Simulation summary

compound	theory	cell volume per atom [Å³/atom]	observed
body-centered cubic gold	DFT-PBEsol	17.4	Au (Fm-3m): volume 16.96 Å³/atom (diffraction)